At the r2SCAN+rVV10 level, cubic perovskite SrTiO₃ shows a ρ of 5.15 g cm⁻³ and an E_coh of 6.61 eV per atom. In the lab, it shows a density of 5.122 g/cm³ (293 K). According to r2SCAN+rVV10, without spin-orbit coupling, averaged at 300 K, over all directions, orthorhombic KNaSrTeI₂ in Ibam, No. 72 has a direction-averaged hole mass of 1.14 m₀. According to r2SCAN, hexagonal In₄Hf₉N₆ in P6̄m2, No. 187 has an atomic volume of 16 A^3/atom. According to r2SCAN, the (100) cubic Zr₄BN₃ surface in Pm3̄m, No. 221 has a surface formation energy of 1.6 J m⁻². At the r2SCANh level, Cu14MgHg6In13BS35 in P1 shows an atomic volume of 22 A^3/atom. According to r2SCAN, trigonal MoGaGe in P3₂12, No. 153 has a shear modulus of elasticity of 120 GPa and a modulus of elasticity in tension of 293 GPa. At the r2SCAN level, tetragonal Li₄Ba₆Mg₂NF₁₇ in P4/mmm, No. 123 shows an atomic volume of 13 A^3/atom. According to HSE06, rhombohedral Sr₂Pr₂O₅ in R3̄m, No. 166 (remark: 4f levels left out) has a calculated direct gap E_g^dir of 5.31 eV. According to a hybrid's calculation of manganese's light (HSE06 ΔSCF on r2SCAN+U's structure, scaled to measurement), ZnBeO2 in Pna21 has a photon energy of Mn(II) emission of 2.24 eV. At the PBEsol level, monoclinic CaAlSiN₃ in Cc, No. 9 shows a polaron-equation E_ST for holes of 0.12 eV, a hole polaron level depth ε_pol − E_VBM from the first-principles polaron equations of 0.58 eV, a root-mean-square hole polaron radius of 3.5 Å, a largest single-atom displacement induced by the self-trapped hole (STH) of 0.10 Å, a self-trapping energy of the electron polaron obtained by solving the polaron equations of 0.00 eV and an electron polaron level depth from the polaron equations of 0.00 eV. At the r2SCAN+rVV10 level, cubic K₃SbO₃ in P2₁3, No. 198 shows a compression modulus of 26 GPa. At the r2SCAN+rVV10 level, Mg2FeRu3Os2Si8 in P-1 shows a compression modulus of 190 GPa. According to r2SCAN+rVV10, orthorhombic CuF₂ in Pnnm, No. 58 has a ρ of 4.80 g cm⁻³, an energy above the convex hull of competing phases of 28 meV atom⁻¹ and an E_coh of 3.79 eV per atom. In experiments on CuF2 (P21/c), the density is 4.85 g/cm³ and the cohesive energy is 3.55 eV per atom (heats of formation). According to HSE06, monoclinic SrHgCd₂GeS₆ in Cc, No. 9 has a calculated VBM–CBM gap of 2.8 eV. At the r2SCAN level, orthorhombic MoFeAs₂ in Pnma, No. 62 shows a ΔH_f of -0.2 eV per atom. According to r2SCAN, monoclinic Mg₃Ta₄O₁₂F₂ in P2₁/c, No. 14 has a ρ of 7.08 g cm⁻³, an energy above the convex hull of competing phases of 33 meV atom⁻¹ and an E_coh of 6.67 eV per atom. According to the study of doping limits (r2SCAN, against HSE06's band edges), monoclinic MgSn₃O₇ in Cc, No. 9 has a p-type doping limit relative to the valence band maximum of 1.53 eV and a depth of the n-type pinning level below the bottom of the conduction band of -0.67 eV. According to r2SCAN, orthorhombic LaAg₇Zn₅ in Imm2, No. 44 has a ρ of 8.93 g cm⁻³, an energy above the convex hull of competing phases of 5 meV atom⁻¹, an E_coh of 2.58 eV per atom and an electronic DOS g(E_F) of 0.38 per eV per atom. At the HSE06 level, orthorhombic HfTaN₃ in Ibca, No. 73 shows a calculated VBM–CBM gap of 1.7 eV. According to HSE06, rhombohedral CoMnScSbO₆ in R3, No. 146 has a calculated direct gap E_g^dir of 3.29 eV and a calculated E_g^SOC of 3.25 eV. At the r2SCAN level, cubic CoIrZnAl in F4̄3m, No. 216 shows a magnetization M of 0.0 μB per atom. At the r2SCANh level, orthorhombic SrCu₂SiSe₄ in P2₁2₁2, No. 18 shows a calculated direct gap E_g^dir of 1.96 eV and a ρ of 4.95 g cm⁻³. According to r2SCAN, orthorhombic Sc₅AgIn₂ in Cmmm, No. 65 has a magnetization M of 0.0 μB per atom. According to r2SCAN, tetragonal Mn₄SiBi₂ in I4/mcm, No. 140 has a shear modulus of elasticity of 28 GPa and a modulus of elasticity in tension of 71 GPa.